Simulation summary

Ir5RhCo10 in C222 / PET-OMat-S (machine-learned potential) / shear modulus (VRH average): 122.2 GPa / VRH-averaged elastic modulus E: 287.1 GPa / maximum zone-centre vibrational frequency of the computational cell: 243.7 cm^-1 / mixing energy relative to Rh$_{3}$Co$_{5}$ and Ir$_{3}$Co$_{5}$ in the I$\bar{4}$m2 structure: 0.530 meV per atom / isotropic Poisson ratio (VRH): 0.174 / v$_{L}$ (polycrystal): 4.685 km s⁻¹
RbLiH$_{2}$BrCl$_{3}$ in No. 1 / GGA-PBEsol / shear modulus (VRH average): 5.88 GPa / VRH-averaged elastic modulus E: 15.32 GPa / maximum zone-centre vibrational frequency of the computational cell: 1207 cm^-1 / mixing energy relative to RbLiH$_{2}$Cl$_{4}$ and RbLiH$_{2}$Br$_{4}$ in the I222 structure: 0.776 meV per atom / isotropic Poisson ratio (VRH): 0.302 / v$_{L}$ (polycrystal): 2.887 km s⁻¹
cubic BaF2 in Fm-3m / GGA-PBEsol / shear modulus (VRH average): 25.88 GPa / VRH-averaged elastic modulus E: 68.14 GPa / C11: 96.01 GPa / C12: 44.76 GPa / C44: 26.05 GPa / isotropic Poisson ratio (VRH): 0.316; vs expt.: shear modulus = 25.1 GPa (fluorite), Young's modulus = 65 GPa, C11 = 89.48 GPa (fluorite, single crystal, 295 K, adiabatic), C12 = 41.48 GPa (cubic, single crystal, 293 K), C44 = 25.67 GPa (298 K, ultrasonic pulse superposition), Poisson's ratio = 0.309 (fluorite, 298 K, Hill average, pulse superposition)
MnZn4Ga8 in Immm / MACE-MPA-0 (machine-learned potential) / shear modulus (VRH average): 18.35 GPa / VRH-averaged elastic modulus E: 49.06 GPa / maximum zone-centre vibrational frequency of the computational cell: 179.0 cm^-1 / isotropic Poisson ratio (VRH): 0.337 / v$_{L}$ (polycrystal): 3.333 km s⁻¹ / speed of sound (shear waves, polycrystal): 1.653 km s⁻¹
AgGa$_{2}$AsSe$_{2}$ in No. 22 / r2SCAN meta-GGA / shear modulus (VRH average): 23.87 GPa / VRH-averaged elastic modulus E: 63.56 GPa / isotropic Poisson ratio (VRH): 0.331 / v$_{L}$ (polycrystal): 4.161 km s⁻¹ / speed of sound (shear waves, polycrystal): 2.090 km s⁻¹ / Debye temperature derived from elastic moduli: 240.9 K
ordered MgSi$_{0.25}$Ge$_{0.75}$P$_{0.5}$As$_{1.5}$ in No. 1 / PET-OMAD-S (machine-learned potential) / shear modulus (VRH average): 25.84 GPa / VRH-averaged elastic modulus E: 67.60 GPa / maximum zone-centre vibrational frequency of the computational cell: 438.1 cm^-1 / mixing energy relative to Mg$_{2}$Si$_{2}$PAs$_{3}$ and Mg$_{2}$Ge$_{2}$PAs$_{3}$ in the C2 structure: 0.498 meV per atom / isotropic Poisson ratio (VRH): 0.308 / v$_{L}$ (polycrystal): 4.979 km s⁻¹
EuRhAl4SiGe in I4/mmm / MACE-MPA-0 (machine-learned potential) / shear modulus (VRH average): 43.80 GPa / VRH-averaged elastic modulus E: 111.0 GPa / maximum zone-centre vibrational frequency of the computational cell: 372.2 cm^-1 / mixing energy relative to EuRhAl$_{4}$Si$_{2}$ and EuRhAl$_{4}$Ge$_{2}$ in the P4/mmm structure: 8.226 meV per atom / isotropic Poisson ratio (VRH): 0.267 / v$_{L}$ (polycrystal): 5.138 km s⁻¹
ordered TiAuAl$_{0.75}$In$_{0.25}$ in No. 44 / SevenNet-0 (machine-learned potential) / shear modulus (VRH average): 28.56 GPa / VRH-averaged elastic modulus E: 80.20 GPa / maximum zone-centre vibrational frequency of the computational cell: 302.9 cm^-1 / mixing energy relative to TiAuAl and TiAuIn in the P63/mmc structure: -4.644 meV per atom / isotropic Poisson ratio (VRH): 0.404 / v$_{L}$ (polycrystal): 4.300 km s⁻¹
BaZnAl$_{2}$ in No. 166 / PET-MAD-S 1.6 (machine-learned potential) / shear modulus (VRH average): 24.73 GPa / VRH-averaged elastic modulus E: 62.05 GPa / C11: 83.35 GPa / C12: 27.17 GPa / C13: 24.59 GPa / C33: 63.52 GPa
ordered Mg$_{0.5}$Cd$_{0.5}$S$_{0.5}$Te$_{0.5}$ in No. 26 / MACE-MPA-0 (machine-learned potential) / shear modulus (VRH average): 14.92 GPa / VRH-averaged elastic modulus E: 40.05 GPa / isotropic Poisson ratio (VRH): 0.342 / v$_{L}$ (polycrystal): 3.887 km s⁻¹ / speed of sound (shear waves, polycrystal): 1.905 km s⁻¹ / Debye temperature derived from elastic moduli: 205.2 K
Zr4VN4 in I4/m / PET-OMat-S (machine-learned potential) / shear modulus (VRH average): 90.24 GPa / VRH-averaged elastic modulus E: 230.8 GPa / C11: 280.6 GPa / C12: 139.0 GPa / C13: 87.28 GPa / C33: 380.3 GPa
HfZrTiN$_{2}$ in No. 8 / PET-MAD-S 1.6 (machine-learned potential) / shear modulus (VRH average): 119.1 GPa / VRH-averaged elastic modulus E: 295.0 GPa / maximum zone-centre vibrational frequency of the computational cell: 594.9 cm^-1 / mixing energy relative to Zr$_{2}$TiN$_{2}$ and Hf$_{2}$TiN$_{2}$ in the C2/m structure: 0.664 meV per atom / isotropic Poisson ratio (VRH): 0.238 / v$_{L}$ (polycrystal): 6.335 km s⁻¹
CoCuSn$_{2}$ in No. 164 / PET-OMat-S (machine-learned potential) / shear modulus (VRH average): 35.19 GPa / VRH-averaged elastic modulus E: 94.05 GPa / C11: 135.0 GPa / C12: 89.17 GPa / C13: 64.54 GPa / C33: 155.6 GPa
RbAuS2 in Cmcm / GGA-PBEsol / shear modulus (VRH average): 7.24 GPa / VRH-averaged elastic modulus E: 19.16 GPa / isotropic Poisson ratio (VRH): 0.323 / v$_{L}$ (polycrystal): 2.545 km s⁻¹ / speed of sound (shear waves, polycrystal): 1.301 km s⁻¹
ZnLaSn in No. 139 / HSE06 hybrid DFT / shear modulus (VRH average): 35.16 GPa / VRH-averaged elastic modulus E: 87.79 GPa / isotropic Poisson ratio (VRH): 0.248 / v$_{L}$ (polycrystal): 3.948 km s⁻¹ / speed of sound (shear waves, polycrystal): 2.284 km s⁻¹ / Debye temperature derived from elastic moduli: 253.1 K
IrNi$_{5}$Zn$_{6}$ in No. 65 / PET-OMat-S (machine-learned potential) / shear modulus (VRH average): 48.24 GPa / VRH-averaged elastic modulus E: 131.4 GPa / isotropic Poisson ratio (VRH): 0.362 / v$_{L}$ (polycrystal): 4.771 km s⁻¹ / speed of sound (shear waves, polycrystal): 2.218 km s⁻¹ / Debye temperature derived from elastic moduli: 321.4 K
La$_{8}$Ag$_{6}$CuAu in No. 139 / PET-OMat-S (machine-learned potential) / shear modulus (VRH average): 18.80 GPa / VRH-averaged elastic modulus E: 50.28 GPa / maximum zone-centre vibrational frequency of the computational cell: 98.83 cm^-1 / mixing energy relative to La$_{4}$Ag$_{3}$Cu and La$_{4}$Ag$_{3}$Au in the P4/mmm structure: 0.112 meV per atom / isotropic Poisson ratio (VRH): 0.337 / v$_{L}$ (polycrystal): 3.174 km s⁻¹
Rb2AsOF5 in I4mm / SevenNet-0 (machine-learned potential) / shear modulus (VRH average): 7.31 GPa / VRH-averaged elastic modulus E: 18.89 GPa / C11: 24.73 GPa / C12: 9.67 GPa / C13: 10.52 GPa / C33: 24.97 GPa
Lu$_{5}$Sc$_{3}$C$_{6}$ in No. 1 / PET-OMat-S (machine-learned potential) / shear modulus (VRH average): 47.86 GPa / VRH-averaged elastic modulus E: 122.3 GPa / maximum zone-centre vibrational frequency of the computational cell: 574.9 cm^-1 / mixing energy relative to Sc$_{4}$C$_{3}$ and Lu$_{4}$C$_{3}$ in the I$\bar{4}$3d structure: 9.841 meV per atom / isotropic Poisson ratio (VRH): 0.278 / v$_{L}$ (polycrystal): 4.296 km s⁻¹
ordered W$_{0.5}$Mo$_{0.5}$SSe in No. 10 / PET-MAD-S 1.6+D3(BJ) (machine-learned potential) / shear modulus (VRH average): 31.74 GPa / VRH-averaged elastic modulus E: 78.97 GPa / isotropic Poisson ratio (VRH): 0.244
ordered IrRhZnAl$_{0.5}$In$_{0.5}$ in No. 111 / r2SCAN meta-GGA / shear modulus (VRH average): 98.48 GPa / VRH-averaged elastic modulus E: 255.4 GPa / mixing energy relative to IrRhZnAl and IrRhZnIn in the P$\bar{4}$3m structure: 27.65 meV per atom / isotropic Poisson ratio (VRH): 0.297 / v$_{L}$ (polycrystal): 5.198 km s⁻¹ / speed of sound (shear waves, polycrystal): 2.795 km s⁻¹
Ga$_{3}$AlN$_{3}$As in No. 6 / GGA-PBEsol / shear modulus (VRH average): 68.87 GPa / VRH-averaged elastic modulus E: 177.1 GPa / isotropic Poisson ratio (VRH): 0.285 / Vickers hardness (empirical model): 10.40 GPa / v$_{L}$ (polycrystal): 6.502 km s⁻¹ / speed of sound (shear waves, polycrystal): 3.562 km s⁻¹
YZrP$_{2}$ in No. 166 / PET-OMat-S (machine-learned potential) / shear modulus (VRH average): 64.22 GPa / VRH-averaged elastic modulus E: 159.8 GPa / C11: 185.7 GPa / C12: 51.45 GPa / C13: 74.37 GPa / C33: 163.8 GPa
Be$_{4}$SiC$_{3}$N$_{8}$ in No. 5 / PET-OMAD-S+D3(BJ) (machine-learned potential) / shear modulus (VRH average): 240.8 GPa / VRH-averaged elastic modulus E: 567.8 GPa / maximum zone-centre vibrational frequency of the computational cell: 1114 cm^-1 / mixing energy relative to BeCN$_{2}$ and BeSiN$_{2}$ in the I$\bar{4}$2d structure: 71.00 meV per atom / isotropic Poisson ratio (VRH): 0.179 / v$_{L}$ (polycrystal): 13.56 km s⁻¹